Computed values

With PBEsol, we obtain for TiNbMo6 (space group Amm2) a volume per atom of 16 Å³/atom.
Calculations on Ag₃InGa₂O₆ (space group C2/m) with PET-OMAD-S (machine-learned potential) yield a volume per atom of 13 Å³/atom.
Calculations on Rb₂CaThO₄ (space group P2/m) with r2SCAN yield a volume per atom of 18 Å³/atom.
With r2SCAN, we obtain for PtAsS (space group Pmn2₁) a volume per atom of 19 Å³/atom.
Calculations on LaZn₃ (space group Pmmn) with HSE06 yield a volume per atom of 21 Å³/atom.
With mBEEF, we obtain for CsYSnCl₆ (space group P312) a volume per atom of 38 Å³/atom.
Calculations on GaIn₄As₃P₂ (space group R3m) (at a pressure of 3 GPa) with GFN1-xTB (tight binding) yield a volume per atom of 25 Å³/atom.
Calculations on Sr₃GeO (space group Imma) with MACE-MPA-0+D3(BJ) (machine-learned potential) yield a volume per atom of 25 Å³/atom. In the lab, Sr3GeO (Pnma) shows a volume of 25.73 Å³/atom (diffraction).
Calculations on Nb₂Si₃C₅ (space group R3m) with HSE06 yield a volume per atom of 12 Å³/atom.
Calculations on In4AlN2Sb3 (space group R3m) with HISS yield a volume per atom of 25 Å³/atom.
Calculations on silver oxide (Ag₂O) (space group Imma) with PET-OMAD-S (machine-learned potential) yield a volume per atom of 16 Å³/atom. In the lab, Ag2O (Pn-3m) shows a volume of 17.50 Å³/atom (diffraction).
Calculations on ZrNiZnAl (space group P6̄m2) with PBEsol yield a volume per atom of 15 Å³/atom.
With rVV10, we obtain for CuAuC8N6 (space group Cm) (remark: doubtful: it relaxed to a cell whose proportions differ from the given one's by over 8%) a volume per atom of 15 Å³/atom.
Calculations on ReB2-type RuB2 (space group P63/mmc) (-1% uniaxial strain along [0001]) with PBEsol yield a volume per atom of 9 Å³/atom. Experiment gives unstrained RuB2 (Pmmn) a volume of 8.97 Å³/atom (diffraction).
Calculations on La₄Pt₂SiGe₅ (space group Fmm2) with r2SCAN yield a volume per atom of 23 Å³/atom.
With LDA, we obtain for Al₂SnTe (space group I4̄2d) a volume per atom of 30 Å³/atom.
With mBEEF, we obtain for WNi (space group Cmcm) a volume per atom of 13 Å³/atom.
With MACE-MPA-0 (machine-learned potential), we obtain for lead metavanadate (PbV₂O₆) (space group C222) a volume per atom of 16 Å³/atom.
Calculations on SrB₂SiO₆ (space group R3̄) with MACE-MPA-0 (machine-learned potential) yield a volume per atom of 10 Å³/atom.
Calculations on Ti₃S₂Se₄ (space group P3m1) (-0.5% isotropic strain within the (0001) plane) with optB88-vdW yield a volume per atom of 22 Å³/atom.
Calculations on silver(II) sulfate (AgSO₄) (space group P1̄) with PBEsol yield a volume per atom of 14 Å³/atom.
With TM, we obtain for Ag₂AsS₃ (space group Imm2) (-4.5% isotropic strain within the (100) plane) (remark: doubtful: it relaxed to a cell whose proportions differ from the given one's by over 8%) a volume per atom of 20 Å³/atom.
Calculations on NiCu₃Al₄ (space group P4/mmm) with PBEsol yield a volume per atom of 13 Å³/atom.
With HSE06, we obtain for Cr2Mn3Al (space group P4/mmm) (+1.5% biaxial strain in the (001) plane) a volume per atom of 11 Å³/atom.
With HSE06, we obtain for Sc₂Mg (space group Cmcm) a volume per atom of 24 Å³/atom.
With MS0, we obtain for Al₂Ga₃N₃O₃ (space group Pmm2) a volume per atom of 12 Å³/atom.
Calculations on gamma-silicon nitride (+3% isotropic strain within the (111) plane) with HSE06 yield a volume per atom of 9 Å³/atom. When unstrained Si3N4 (P63/m) is measured, the volume is 10.39 Å³/atom (150 K, diffraction).
With HSE06+D3(BJ), we obtain for HfMoS₃Te (space group P3m1) (at a pressure of 2 GPa) a volume per atom of 19 Å³/atom.
With SOGGA11, we obtain for Fe6In5Pb (space group Immm) a volume per atom of 19 Å³/atom.
Calculations on SnPtS2Te2 (space group P3m1) (-1% biaxial strain in the (0001) plane) with HSE06+D3(BJ) yield a volume per atom of 23 Å³/atom.
With AM05, we obtain for Cd3FeCu2O6 (space group C2/m) a volume per atom of 12 Å³/atom.
With HSE06, we obtain for Sc₃NiAl₅ (space group P6̄2m) a volume per atom of 18 Å³/atom.